Computed values

- CdPb3Se4 [No. 166]: B3LYP computed lowest direct band-gap energy E_dir 1.266 eV
- Ga3AlN4 [R-3m]: r2SCAN+rVV10 computed lowest direct band-gap energy E_dir 2.311 eV [experiment: Ga3AlN4 (alloy, P63mc): band gap 3.95 eV (film, 106 nm, 300 K, spectroscopic ellipsometry)]
- TaLaO4 [No. 36]: HSE06@PBE computed lowest direct band-gap energy E_dir 5.344 eV
- WMo3Se8 [Pmm2], +1.2% shear strain between [100] and [010]: PBEsol0 computed lowest direct band-gap energy E_dir 2.211 eV
- AlBaBO3F2 [No. 190], uniaxial strain ε = -0.75% along [0001]: GLLB-SC computed lowest direct band-gap energy E_dir 10.80 eV [experiment: unstrained AlBaBO3F2 (P-62c): optical gap 7.52 eV (UV absorption edge)]
- ZrSrO3 [No. 160], with the lattice vectors of SrTiO3: GW (G0W0@PBE) computed lowest direct band-gap energy E_dir 5.569 eV
- Ca2Mg4AsBi3 [No. 8], uniaxial strain ε = -1.2% along [001]: HSE06@PBE computed lowest direct band-gap energy E_dir 1.042 eV
- TiSiO4 [No. 216]: GW (G0W0@PBE) computed lowest direct band-gap energy E_dir 7.116 eV
- GaAl2B2N5 [R3m], on the lattice of InAl2B2N5: LDA computed lowest direct band-gap energy E_dir 3.020 eV
- InSe, 2D sheet: r2SCAN computed lowest direct band-gap energy E_dir 2.013 eV
- Zn2CdTe3 [No. 156], [1-100] axis strained by +2%, remaining dimensions unchanged: PBE computed lowest direct band-gap energy E_dir 0.626 eV
- WSeTe [No. 187], -0.75% isotropic strain within the (0001) plane: r2SCAN+D3(BJ) computed lowest direct band-gap energy E_dir 0.716 eV
- wurtzite AlP, at a pressure of 1 GPa: GW (G0W0@LDA) computed lowest direct band-gap energy E_dir 3.279 eV [experiment: AlP (phase not stated) at ambient pressure: smallest direct gap 3.62 eV (77 K)]
- ZrHfCl8 [No. 3], [100], [010] shear strain component = +0.75%: HSE06@PBE computed lowest direct band-gap energy E_dir 5.233 eV
- Ruddlesden-Popper ZrBa2O4 [No. 139]: GW (G0W0@PBEsol) computed lowest direct band-gap energy E_dir 4.937 eV
- Li4Tl3NaS4 [No. 215]: HSE06 computed lowest direct band-gap energy E_dir 2.017 eV
- Sn3S2Se4 [P-3m1], P-3m1 order with 33% unlike pairs: HSE06 computed lowest direct band-gap energy E_dir 1.547 eV
- YAl3B2N6 [P3m1], on the lattice of InAl3B2N6: PBEsol computed lowest direct band-gap energy E_dir 2.666 eV
- AlLaO3 [No. 156], with the lattice vectors of LaScO3: PBEsol0 computed lowest direct band-gap energy E_dir 4.035 eV [experiment: unstrained AlLaO3 (R-3c): band gap 5.6 eV (single crystal, optical measurement)]
- In2Ga2SSe3, sheet, +4.8% biaxial strain in its plane: PBEsol computed lowest direct band-gap energy E_dir 0.942 eV
- ReTaS4, 2D sheet: RPBE computed lowest direct band-gap energy E_dir 1.480 eV
- MoSSe [P-3m1], +3% uniaxial strain along [0001]: GW (G0W0@LDA) (remark: doubtful) computed lowest direct band-gap energy E_dir 2.057 eV
- In8SeSTe6 [No. 35], [010] axis strained by +3%, remaining dimensions unchanged: HSE06 computed lowest direct band-gap energy E_dir 0.494 eV
- Mo2S3Se [P-3m1]: HSE06@PBE computed lowest direct band-gap energy E_dir 2.064 eV
- TiZrPb2O6 [No. 99], -1% isotropic strain within the (001) plane: AM05 computed lowest direct band-gap energy E_dir 2.210 eV
- CaTa2O6 [P42/mnm]: PBE+U computed lowest direct band-gap energy E_dir 2.723 eV
- monoclinic WZnSr2O6, [010] axis strained by +1.5%, remaining dimensions unchanged: optB88-vdW computed lowest direct band-gap energy E_dir 3.316 eV
- AlGaN2O8 [No. 5]: GW (G0W0@PBE) computed lowest direct band-gap energy E_dir 7.032 eV
- TiSiC2 [P3m1]: HSE06 computed lowest direct band-gap energy E_dir 1.662 eV
- Au2Na2TeSe [No. 99], at a pressure of 0.5 GPa: PBEsol0 (remark: doubtful: the k-mesh, or the interpolation on it, may be too coarse) computed lowest direct band-gap energy E_dir 0.683 eV
- SnHfSr2O6 [No. 83]: PBEsol computed lowest direct band-gap energy E_dir 4.001 eV
- Al2PSb [No. 160], at a pressure of 6 GPa: HSE06 computed lowest direct band-gap energy E_dir 1.258 eV